First-principles data

We ran r2SCAN+U on Ni2Al2O2(AsO3)(AsO4) in P21/m and found that its bulk modulus B0 is 135 GPa.
We ran r2SCAN+rVV10 on RbLiSn2 intermetallic in R-3m, no. 166 and found that its enthalpy of formation is -0.3 eV atom⁻¹.
We ran r2SCAN+U on the magnesium nickel oxide MgNiO2 in C2/m, no. 12 and found that its volumetric mass density is 5.19 g cm⁻³ and its energy above the convex hull of competing phases is 2 meV/atom.
We ran r2SCAN meta-GGA on the (110) surface of MgAs2O6 in C2/c and found that its VBM depth below vacuum is 7.9 eV.
We ran r2SCAN+rVV10 on Zr2Si2Te3Se4 in P-1, no. 2 and found that its volumetric mass density is 4.62 g cm⁻³, its energy above the convex hull of competing phases is 34 meV/atom and its atomisation energy per atom is 4.48 eV atom⁻¹.
When Bi2CdGeS6 in Pmn21, no. 31 is calculated with HSE06 hybrid DFT, the computed min. direct gap is 2.81 eV and the computed energy gap including spin-orbit interaction is 1.84 eV.
When ScHfOs2 intermetallic in Fm-3m, no. 225 is calculated with r2SCAN meta-GGA, the volumetric mass density is 15.02 g cm⁻³, the energy above the convex hull of competing phases is 11 meV/atom, the atomisation energy per atom is 7.27 eV atom⁻¹ and the N(EF) is 0.58 per eV per atom.
When MoPd2 intermetallic in Immm, no. 71 is calculated with r2SCAN meta-GGA, the volumetric mass density is 11.55 g cm⁻³, the energy above the convex hull of competing phases is -11 meV/atom, the atomisation energy per atom is 4.69 eV atom⁻¹ and the N(EF) is 0.67 per eV per atom.
We ran DFT-LDA on ZrZn3Al2 intermetallic in P4/mmm, no. 123 and found that its net spin moment is 0.0 Bohr magnetons per atom.
We ran r2SCAN meta-GGA on the (131) face of gallium thorium hafnium nitride GaTh2Hf3N3 in Cmcm, no. 63 and found that its E_surf is 1.6 J/m².
We ran r2SCAN meta-GGA on Ca3Y2SiS4 in C2/m, no. 12 and found that its G is 45 GPa and its Young's modulus E is 110 GPa.
When Mg3Zr2S5 in P63/mmc is calculated with r2SCAN meta-GGA, the volume is 18 A^3/atom.
When Mg11InSe4S8 in P1, no. 1 is calculated with r2SCANh, the computed energy band gap is 1.5 eV.
When Cs3InI4 in Im-3m is calculated with r2SCAN+rVV10, without spin-orbit coupling, averaged at 300 K, over all directions, the average effective mass of holes is 1.16 m₀.
We ran r2SCANh on InGa14SbO24 in P1, no. 1 and found that its enthalpy of formation is -2.0 eV atom⁻¹.
We ran a hydrogen-like model (on r2SCAN's band mass) on K vacancy in KSnBr3 in Pnma (remark: a hydrogen-like estimate) and found that its acceptor CTL w.r.t. VBM is 0.00 eV and its deepest defect level measured from the nearest band edge is 0.00 eV.
We ran r2SCAN+rVV10 on the (20-21) face of strontium yttrium palladium phosphide Sr2Y3Pd9P7 in P-6, no. 174 and found that its E_surf is 1.4 J/m².
When Ba6In2O8(O2) in I4/m, no. 87 (start: r²SCAN) is calculated with G0W0@r2SCAN, the minimum over k of Ec(k) − Ev(k) in r2SCAN-based G0W0 is 4.72 eV and the r2SCAN-based G0W0 direct–fundamental gap difference is 0.08 eV.
When the cobalt titanium silicide Co2TiSi in Fm-3m, no. 225 is calculated with r2SCAN meta-GGA, the maximum on-site magnetic moment is 1.17 μB, the saturation magnetisation μ_0M_s is 0.50 T, the absolute DOS spin polarization at EF is 100 % and the FM stabilisation energy against the most favourable competing order is 144 meV per magnetic atom. When it is measured, the saturation moment per atom is 0.4725 μB (polycrystal, 2 K, SQUID-VSM saturation magnetization).
When stannous selenide (SnSe) in Cmcm, no. 63 is calculated with HSE06+D3, the enthalpy of formation is -0.5 eV atom⁻¹. As measured, it has a formation enthalpy of -94.5 kJ/mol (β, 298 K).
When Ga2BAs3 in Cmc21 is calculated with r2SCAN meta-GGA, the net spin moment is 0.0 Bohr magnetons per atom.
When the nickel beryllium silicide Ni9Be3Si4 in P4/mmm, no. 123 is calculated with r2SCAN meta-GGA, the weighted surface energy of the Wulff shape is 1.83 J/m², the equilibrium crystal shape (ECS) flatness is 1.04, the degree of elongation of the equilibrium particle shape is 1, the ECS sphericity is 0.91 and the formation energy ΔEf for a 5 nm crystallite is -0.339 eV atom⁻¹.
We ran r2SCAN+rVV10 on the indium gallium aluminum oxide InGa2AlO6 in Pna21, no. 33 and found that its bulk modulus B0 is 134 GPa.
When the copper sulfide Cu3S2 in R32, no. 155 is calculated with r2SCAN meta-GGA, the net spin moment is 0.2 Bohr magnetons per atom.
When stannous telluride (SnTe) in P63mc, no. 186 is calculated with r2SCAN meta-GGA, the optical dielectric constant calculated with r2SCAN is 18.65. In experiments on SnTe (cubic, Fm-3m), the electronic permittivity is 46.3 (298 K).
We ran r2SCAN+rVV10 on TaI2Cl2 in Immm, no. 71 and found that its enthalpy of formation is -1.1 eV atom⁻¹.
When an interstitial H atom in aluminium antimonide (AlSb) in P42/mnm, no. 136 is calculated with r2SCAN, against HSE06's band edges, the donor ionization energy is 0.77 eV, the acceptor CTL w.r.t. VBM is 0.57 eV, the deepest defect level measured from the nearest band edge is 0.57 eV and the defect formation energy of interstitial hydrogen in the +1 charge state for EF at the top of the valence band is 1.20 eV.
We ran r2SCAN meta-GGA on the magnesium hafnium zirconium oxide Mg2HfZrO6 in R3, no. 146 and found that its net spin moment is 0.0 Bohr magnetons per atom.
When KCo2Al9 in P6/mmm is calculated with a learned potential, on a structure that the potential relaxed and DFT didn't, the MLIP-relaxed volume (no DFT relaxation) is 17.59 A^3/atom, the ΔEf with both energy and relaxation from an ML potential instead of DFT is -0.295 eV atom⁻¹ and the MLIP energy above competing phases (MLIP-relaxed structure, no DFT relaxation) is -1 meV/atom.
We ran r2SCAN meta-GGA on Ti4V2NiPd in Pmmm and found that its net spin moment is 0.0 Bohr magnetons per atom.
When Ba2LaSc4In3O2 in I4/mmm, no. 139 is calculated with r2SCAN meta-GGA, the G is 30 GPa and the Young's modulus E is 73 GPa.
We ran r2SCAN meta-GGA on Ti8Ta24CuHg7 in P4mm and found that its volumetric mass density is 14.28 g cm⁻³, its energy above the convex hull of competing phases is 32 meV/atom, its atomisation energy per atom is 5.91 eV atom⁻¹ and its N(EF) is 0.93 per eV per atom.